Formula & Space group & System & Functional & Result & experiment \\
\hline
Hf3Ta3ZrV2 & R3 & - & PET-OMat-S (machine-learned potential) & formation energy per atom 0.12 eV/atom & - \\
Bi2Al4O9 & Pbam & Zn substituting for Bi, 1 in 4 & GGA-PBEsol & substitution energy E_sub 2.03 eV & - \\
EuCd2Sb2 & P-3m1 & - & r²SCAN & total magnetic moment per atom 1.40 Bohr magnetons per atom & saturation moment per atom 1.39 μB (trigonal layered, CaAl2Si2 type, single crystal, 1.8 K, SQUID magnetization) \\
CoNi5 & Cmmm & Pd substituting for Ni (site 2 of 3), 1 in 30 & GGA-PBEsol & substitution energy E_sub 0.28 eV & - \\